| crystal | symmetry | system | theory | remark | result | expt. |
|---|---|---|---|---|---|---|
| BaMgAl | I4/mmm | - | optB88-vdW | - | D(E) averaged from about 0.2 eV below to about 0.2 eV above EF 0.726 states/eV per atom | - |
| strontium selenate | I41/a | - | HSE06 | - | calculated smallest direct gap 5.945 eV | - |
| Ta8MnMo | P-1 | - | HSE06 | - | bulk modulus K 215 GPa | - |
| La2CrMoO8 | C2 | - | vdW-DF2 | doubtful: it includes the strain energy of another functional's geometry | enthalpy of mixing ΔH_mix from the C2/c end members LaMoO4 and LaCrO4 -30.14 meV atom⁻¹ | - |
| Sc2Zn | I4/mmm | - | PET-OMAD-S (machine-learned potential) | - | isotropic shear modulus μ (Hill approximation) 35.53 GPa; E_Hill 90.04 GPa; stiffness matrix element C11 96.60 GPa; stiffness matrix element C12 37.33 GPa; stiffness matrix element C13 56.39 GPa; stiffness matrix element C33 88.23 GPa | - |
| CaPtPb2O6 | Cmmm | +4.5% uniaxial strain along [100] | r2SCAN | - | frequency of the lowest Γ-point optical mode (negative values denote imaginary frequencies) 52.60 cm^-1 | - |
| InGa5BP7 | R3m | on the lattice of InGa5BAs7 | PET-OMAD-S (machine-learned potential) | - | frequency of the lowest Γ-point optical mode (negative values denote imaginary frequencies) 40.04 cm^-1 | - |
| ZrTiSe4 | P2/m | - | rVV10 | - | frequency of the lowest Γ-point optical mode (negative values denote imaginary frequencies) -73.28 cm^-1 | - |
| TiFe4Pd | F-43m | - | EAM (force field) | - | frequency of the lowest Γ-point optical mode (negative values denote imaginary frequencies) 107.6 cm^-1 | - |
| W2Ta | Cmcm | on the lattice of W2Mo | r2SCAN | without LO-TO splitting | top zone-centre optical mode 232 cm^-1 | - |
| yttrium scandate | P21/m | - | r2SCAN | - | ρ_calc 4.580 g/cm3; mean nearest-neighbour distance 2.080 Å; unit-cell parameter a 5.882 Å; b-axis length 3.816 Å; c 5.946 Å; interaxial angle β in the conventional cell 98.81 ° | YScO3 (perovskite, Pnma): density = 4.931 g/cm³ (from unit-cell volume) |
| Ba3Al2Zn | P4/mmm | - | r2SCAN | - | ρ0λ along c 22.44 10⁻¹⁶ Ω m² | - |
| epsilon-Ti2N | P42/mnm | - | SevenNet-0 (machine-learned potential) | - | volume 12.4 A^3/atom | volume = 12.37 Å³/atom (diffraction) |
| PbGe2F6 | C2/m | - | LAK | - | harmonic mean of the directional hole effective masses 1.437 mₑ | - |
| WC-type niobium nitride | P-6m2 | -2% biaxial strain in the (10-10) plane | PBEsol | - | c 2.799 Å; ρ_calc 8.566 g/cm3; mean nearest-neighbour distance 2.187 Å; minimum distance from Nb to its nearest neighbors 2.187 Å; longest Nb bond length in the first coordination shell 2.206 Å; out-of-plane strain normal to (10-10) 1.260 % | unstrained NbN (WC type, P-6m2): a = 2.95, c = 2.772 Å (N-deficient, NbN0.80-NbN0.90); unstrained NbN (δ, cubic, Fm-3m): density = 8.3 g/cm³ |
| Hf2AlN MAX phase | P63/mmc | - | PBEsol | - | stiffness matrix element C33 273.8 GPa; stiffness matrix element C44 130.0 GPa; ν_VRH 0.216; longitudinal sound velocity vl (polycrystalline) 5.442 km s⁻¹; isotropic aggregate VS 3.276 km s⁻¹; Debye characteristic temperature from elastic data 433.4 K | - |